Computed values

tetragonal CuInSiTe4 [I-4] / WC / calculated direct gap Eg,dir: 0.993 eV
rhombohedral BiInS3 [R3m] / HSE06+D3 / calculated direct gap Eg,dir: 1.898 eV / mh* (harmonic average over directions): 0.840 m_0; vs experimental value: BiInS3 (Pnma): band gap 1.3 eV (film, 500 nm, optical absorption)
ordered PbSe0.5Te0.5, nanosheet / sX-LDA / calculated direct gap Eg,dir: 1.180 eV
luzonite (Cu3AsS4) / HSE06 / calculated direct gap Eg,dir: 0.938 eV; vs experimental value: band gap 1.2 eV
BaSrAl4Te4Se4 [C222] / r2SCANh / calculated direct gap Eg,dir: 3.491 eV
tetragonal AgGaS2 [P-4m2], lattice parameters set to AgGaSe2 values / vdW-DF-cx / calculated direct gap Eg,dir: 0.154 eV; vs experimental value: unstrained AgGaS2 (chalcopyrite, I-42d): band gap 2.68 eV
cotunnite-type PbBr2 [Pnma] / GGA-PBEsol / calculated direct gap Eg,dir: 3.170 eV; vs experimental value: optical gap 3.93 eV (8 K, two-photon excitation spectroscopy)
tetragonal GeSe2 [I-42d], under 6 GPa pressure / PBEsol+D3(BJ)-ATM (remark: doubtful: the gap is so narrow that the bands may be crossed or inverted) / calculated direct gap Eg,dir: 0.480 eV; vs experimental value: GeSe2 (P21/c) at ambient pressure: band gap 2.5 eV (crystalline)